Computed values

1. trigonal TlGeSbBr6 (P312, no. 149), (11-20) surface plane, slab thickness = 7.1 Å: DFT (PBEsol) E_vac − E_CBM 3.85 eV
2. monoclinic scandium dioxide (C2/m, no. 12), (010) surface plane, slab thickness = 8.4 Å: DFT (PBEsol) E_vac − E_VBM 4.56 eV
3. Hf4VC5, (001) film, about 11 Å thick ({100} on the underlying cubic axes), with Ge for the outermost C: DFT (PBEsol) average nearest-neighbor distance 2.274 angstrom, vertical height h between the lowest and highest atoms 11.88 angstrom, nearest-neighbor distance between a substituted site and the rest of the film 2.750 angstrom
4. monoclinic Au3Cu (C2/m, no. 12): DFT (PBEsol) DOS near EF (about ±0.4 eV) 0.305 states/eV per atom
5. tetragonal Zr4Ag (I4/m, no. 87), (110) surface plane, slab thickness = 15.1 Å: TM (remark: doubtful: it includes the strain energy of another functional's geometry) γ_surf 2.46 J m-2
6. rhombohedral PdCu6 (R-3m, no. 166), neutral antisite palladium on the copper sublattice (site 3 of 3), supercell of 28 atoms, under copper-rich conditions: HSE06 hybrid DFT (remark: doubtful: it includes the strain energy of another functional's geometry) ΔEf -0.13 eV
7. monoclinic Mg3MoN4 (C2/m, no. 12), (100) surface plane, slab thickness = 9.0 Å: AM05 E_vac − E_VBM 4.62 eV
8. CaScSe2 (P4/nmm), neutral Se vacancy (next to 5 Ca and 1 Sc), 32-atom cell: r²SCAN+SOC DOS near EF (about ±0.4 eV) 0.411 states/eV per atom
9. rhombohedral FeCo2Ni4 (R3m, no. 160): DFT (PBEsol) lowest zone-center optical phonon frequency (negative if imaginary) 71.05 1/cm
10. orthorhombic Na2CdBr4 (Cmmm, no. 65), rubidium on the sodium site, 1 of 8 replaced: DFT-LDA calculated max. energy gap near EF 3.006 eV, calculated HOMO-LUMO gap 3.006 eV
11. orthorhombic ordered WSi0.5Ge1.5 (Amm2, no. 38): r2SCAN meta-GGA enthalpy of formation 0.29 eV/atom
12. Ir2Ni8Zn (C2/m), Ag substituting for Ir, 1 in 6: r2SCAN meta-GGA substitution energy 0.23 eV
13. UGeTe (I4/mmm): DFT (PBEsol) length of lattice vector a 4.072 angstrom, lattice parameter c 16.86 angstrom; vs measured: a = 4.11 Å (X-ray powder diffraction)
14. tetragonal SrAuAs (I41md, no. 109), (110) surface plane, slab thickness = 7.7 Å: HLE17 calculated VBM–CBM gap 0.58 eV
15. NaMg2AlSe3S (Cm): MACE-MPA-0 (machine-learned potential) mean atomic volume 26.1 Å³ per atom
16. tetragonal Ti4AgAl5 (P4/mmm, no. 123), (110) surface plane, slab thickness = 6.0 Å: r²SCAN+D3(BJ) γ_surf 2.03 J m-2
17. cubic LiNbIrAl (F-43m, no. 216), (110) surface plane, slab thickness = 6.5 Å: vdW-DF-C09 workfunction 3.42 eV
18. BaIr (R-3m): DFT (PBEsol) enthalpy of formation -0.17 eV/atom
19. Nb2V3Fe (R-3m), Os substituting for Fe, 1 in 4: revTPSS (remark: doubtful: it includes the strain energy of another functional's geometry) substitution energy -0.74 eV
20. monoclinic Ge2Ga2Bi2SeS (Pm, no. 6): HSE06+D3 crystal density 6.020 g/cm^3, average nearest-neighbor distance 2.498 angstrom, average bond length from Se to its 3 closest atoms 2.551 angstrom, average bond length from S to its 3 closest atoms 2.440 angstrom
21. SrCu3 (R-3m), (11-20) surface, 4.2 Å film: N12-SX (remark: doubtful: it includes the strain energy of another functional's geometry) γ_surf 0.97 J m-2
22. cubic Pb3CdS4 (Pm-3m, no. 221): PET-MAD-S 1.6 (machine-learned potential) mean atomic volume 25.3 Å³ per atom
23. monoclinic SrCaAuO2Cl (P2/m, no. 10): SevenNet-l3i5 (machine-learned potential) mean atomic volume 21.1 Å³ per atom
24. tetragonal Mg3Y4Ir (P4/mmm, no. 123), calcium on the yttrium site (14-fold site), 1 of 16 replaced: HSE06 hybrid DFT DOS near EF (about ±0.4 eV) 0.589 states/eV per atom
25. TiAu4Zn3 (P4/mmm), Cd substituting for Au, 1 in 16: r2SCAN meta-GGA substitution energy 0.51 eV
26. Cs2NaFeCl6 double perovskite (Fm-3m), (110) surface, 14.5 Å film: r²SCAN+rVV10 (remark: doubtful: it includes the strain energy of another functional's geometry) γ_surf 0.32 J m-2
27. FeIr2Pt, (100) slab, around 8 Å in thickness: MS-B86bl net magnetic moment μ 0.92 Bohr magnetons per atom
28. monoclinic RuIr (Cm, no. 8), neutral antisite iridium on the ruthenium sublattice (site 4 of 5), 30 atoms/cell: DFT (PBEsol) DOS near EF (about ±0.4 eV) 0.939 states/eV per atom
29. Cs2KRbTe6 (Cm): MS2 enthalpy of mixing ΔH_mix from the Cmc21 end members CsRbTe3 and CsKTe3 0.654 meV per atom
30. rhombohedral RuRh2Pd (R-3m, no. 166), (11-20) surface plane, slab thickness = 6.7 Å: DFT (PBEsol) γ_surf 2.74 J m-2
31. rhombohedral KInH (R-3m, no. 166): PET-MAD-S 1.6 (machine-learned potential) enthalpy of formation -0.25 eV/atom
32. orthorhombic Ti6Co5Cu (Immm, no. 71), platinum on the cobalt site (site 2 of 3), 1 of 10 replaced: r2SCAN meta-GGA DOS near EF (about ±0.4 eV) 0.716 states/eV per atom, near-EF spin polarization 43.46 %, total magnetization of the cell 7.231 μ_B, largest on-site spin moment 1.501 μ_B